{"formula": "LaCuP", "sg": "P6₃/mmc", "case": "with the lattice vectors of LaRhP", "xc": "SCAN", "theoretical band gap [eV]": 0.00}
{"formula": "B₆As", "sg": "R3̄m", "xc": "PET-OMAD-S (machine-learned potential)", "energy of formation [eV per atom]": -0.16}
{"formula": "MgZn₃Se₂Te₂", "sg": "P3m1", "xc": "LDA", "energy of formation [eV per atom]": -0.59}
{"formula": "Fe₃Zn", "sg": "P4/mmm", "xc": "PBEsol", "remark": "doubtful: it relaxed to a cell whose proportions differ from the given one's by over 8%", "volume [Å³ per atom]": 11.0}
{"formula": "In₄Bi", "sg": "P3̄m1", "case": "+1.6% strain applied along the [11̄00] axis", "xc": "LDA", "density of states within about 0.2 eV of the Fermi level [states/eV per atom]": 0.417, "energy relative to the unstrained cell [meV/atom]": 0.598, "uniaxial stress, positive in tension [GPa]": 0.452}
{"formula": "WC", "sg": "Cmcm", "xc": "PET-MAD-S 1.6 (machine-learned potential)", "remark": "without LO-TO splitting", "top optical phonon [cm⁻¹]": 575}
{"formula": "InGaAl2Sb2As2", "sg": "Cm", "case": "+2.4% uniaxial strain along [010]", "xc": "M06-2X", "theoretical smallest direct gap [eV]": 3.387}
{"formula": "CaZnP", "sg": "C2/m", "case": "+1% uniaxial strain along [010]", "xc": "r2SCAN+rVV10", "volume [Å³ per atom]": 20.9}
{"formula": "Mo₃Rh", "sg": "Fm3̄m", "xc": "PET-OMat-S (machine-learned potential)", "volume [Å³ per atom]": 15.5}
{"formula": "Ba2NiAgN", "sg": "P4/mmm", "xc": "SevenNet-0 (machine-learned potential)", "lowest optical phonon at the zone centre (negative if imaginary) [cm⁻¹]": 39.77}
{"formula": "cubic InN", "case": "-1.5% biaxial strain parallel to (110)", "xc": "PBEsol", "lowest optical phonon at the zone centre (negative if imaginary) [cm⁻¹]": 461.2}
{"formula": "SrNiAuZn₂", "sg": "Cmcm", "xc": "BEEF-vdW", "density of states within about 0.4 eV of the Fermi level [states/eV per atom]": 0.518, "shear modulus (Hill average) [GPa]": 17.86, "Young's modulus (Hill average) [GPa]": 48.60, "highest zone-centre vibration of the computed cell [cm⁻¹]": 204.2, "Poisson's ratio (Hill average)": 0.360, "longitudinal speed of sound in a polycrystal [km/s]": 3.279}
{"formula": "ordered CdSe₀.₂Te₀.₈", "sg": "Imm2", "xc": "Stillinger-Weber (force field)", "lowest optical phonon at the zone centre (negative if imaginary) [cm⁻¹]": 46.72}
{"formula": "tetragonal GeAs", "lab value": "GeAs (C2/m): highest zone-centre phonon 308 cm⁻¹ (single crystal, polarized Raman)", "xc": "r²SCAN", "remark": "without LO-TO splitting", "top optical phonon [cm⁻¹]": 240}
{"formula": "BeZnSe2", "sg": "P-4m2", "case": "+1% uniaxial strain along [001]", "xc": "SOGGA", "theoretical band gap [eV]": 2.35}
{"formula": "HgPb₃S₄", "sg": "P4̄3m", "xc": "N12-SX", "volume [Å³ per atom]": 33.2}